DFT results

crystal; symmetry; case; functional; remark; result; experimental value
kotulskite (PdTe); -; indium replacing palladium (In_{Pd}), 1 in 16; WC; -; density of states within about 0.4 eV of the Fermi energy 0.520 states/eV per atom; -
TaHfO4; R-3m, rhombohedral; -; SevenNet-l3i5 (machine-learned potential); -; enthalpy of formation -2.9 eV per atom; -
(100)-oriented WTiO4 surface; I-4m2, tetragonal; 5.8 Å film; DFT-PBEsol; -; E_vac − EF 4.2 eV; -
(100)-oriented monoclinic Ga2O3 surface; -; 17.9 Å film; DFT-PBEsol; -; ionization potential (IP) 7.1 eV; -
CdCl2; R-3m, rhombohedral; sheet, 3 layers; PBE0@PBE; -; computed electronic band gap 5.7 eV; bulk CdCl2 (R-3m): band gap 6.4 eV (single crystal, near-normal-incidence reflectance)
RhAsI; P3m1; sheet, 2 layers; PBE+D3(BJ); -; energy of cleavage 0.8 J/m²; -
(100)-oriented Al2CuTi surface; Pmn21, orthorhombic; 8.2 Å film; DFT-PBE; doubtful: it includes the strain energy of another functional's geometry; surface energy per unit area 1.5 J/m²; -
SnSrN2; P4/nmm, tetragonal; bismuth replacing tin (Bi_{Sn}), 1 in 8; DFT-PBEsol; doubtful: it includes the strain energy of another functional's geometry; substitution energy 2.2 eV; -
LaB6; Pm-3m; (111) surface, 4.8 Å film; DFT-PBEsol; -; ionization potential (IP) 4.1 eV; -
NdLaBr4; C2/m; -; PBE+D3(BJ); -; net magnetic moment μ 0.7 Bohr magnetons per atom; -
SnO2; P3221; (0001) surface, 6.3 Å film; DFT-HSE06; -; electron affinity (EA) 6.0 eV; SnO2 (P42/mnm): electron affinity 4.8 eV
ZnHgS2; P3m1, trigonal; -; HSEsol; -; computed electronic band gap 1.4 eV; -
CsKPdF6; F-43m; -; PET-MAD-S 1.6 (machine-learned potential); -; elastic-constant Debye temperature TD 153.8 K; -
SiGe2N4; Imma, orthorhombic; -; DFT-PBEsol; -; low-frequency dielectric constant 14; -
In2Na10Se7S; Pm, monoclinic; -; HSE06@PBE; -; computed electronic band gap 2.4 eV; -
La4Mg3Zn; Im-3m; -; DFT-PBE; -; "density ρ 4.809 g/cm³; average nearest-neighbor distance ⟨dNN⟩ 3.389 Å; a-axis length 7.825 Å; average distance d_avg from Zn to the 8 nearest atoms 3.389 Å; average distance d_avg from Mg to the 8 nearest atoms 3.389 Å"; -
D019 SnMg3; -; -; MACE-MPA-0 (machine-learned potential); -; "C44 11.62 GPa; Poisson's ratio (Voigt–Reuss–Hill average) 0.356; speed of sound (longitudinal, polycrystalline) 4.148 km/s; polycrystalline transverse sound velocity 1.963 km/s; elastic-constant Debye temperature TD 232.0 K"; -
PbMg3Ag4Pt4; Pmm2, orthorhombic; -; DFT-PBE; doubtful: it includes the strain energy of another functional's geometry; excess enthalpy over a mechanical mixture of Imma PtAgPb and Imma PtAgMg -9.665 meV atom⁻¹; -
AlIn2P2Sb; Imm2, orthorhombic; -; PET-OMat-S (machine-learned potential); -; frequency of the lowest Γ-point optical mode (negative values denote imaginary frequencies) 53.54 1/cm; -
TiO2(B); C2/m, monoclinic; (001)-oriented surface, 12.7 Å film; LAK; -; computed lowest direct band-gap energy E_dir 3.291 eV; bulk TiO2 (anatase, I41/amd): smallest direct gap 3.98 eV (experiment quoted from earlier work)
MoWSe4; C2/m, monoclinic; sheet, 2 layers; DFT-PBEsol; -; ionization potential (IP) 5.1 eV; -
Al8As7Sb; C2, monoclinic; tin replacing aluminum (Sn_{Al}) (site 2 of 4), 1 in 16; r2SCAN+rVV10; -; substitution energy 1.9 eV; -
Si2N2O; Cmc21; neutral O vacancy, 40-atom cell, from the pure elements; TPSS; doubtful: it includes the strain energy of another functional's geometry; E_form 5.7 eV; -
Cu5AuSn2; Amm2; neutral Sn-on-Cu antisite (site 3 of 3), 32-atom cell; DFT-PBE; -; density of states within about 0.4 eV of the Fermi energy 0.285 states/eV per atom; -
NbZr2HfN4; P-6m2, hexagonal; -; DFT-PBE; -; density of states within about 0.4 eV of the Fermi energy 0.319 states/eV per atom; -
(101)-oriented La2O2Te surface; I4/mmm, tetragonal; 3.9 Å film; SevenNet-l3i5 (machine-learned potential); -; surface energy per unit area 0.6 J/m²; -
WGeSi; I4mm, tetragonal; bismuth replacing germanium (Bi_{Ge}), 1 in 9; DFT-PBEsol; -; substitution energy 3.1 eV; -
(11-20)-oriented PbAlZr4 surface; P-6m2, hexagonal; 7.5 Å film; DFT-PBEsol; -; E_vac − EF 4.2 eV; -
(11-20)-oriented TiS surface; P-6m2, hexagonal; 11.3 Å film; DFT-PBE; doubtful: it includes the strain energy of another functional's geometry; surface energy per unit area 1.7 J/m²; -
RuNiCo2Si8; Pmm2, orthorhombic; -; DFT-PBE; -; enthalpy of formation -0.4 eV per atom; -
SnGeSi4; Cm, monoclinic; phosphorus replacing silicon (P_{Si}) (site 3 of 8), 1 in 24; DFT-PBEsol; -; substitution energy 0.1 eV; -
RbCs3Cl4; Im-3m, cubic; -; DFT-PBEsol; -; V/N 33 A^3/atom; -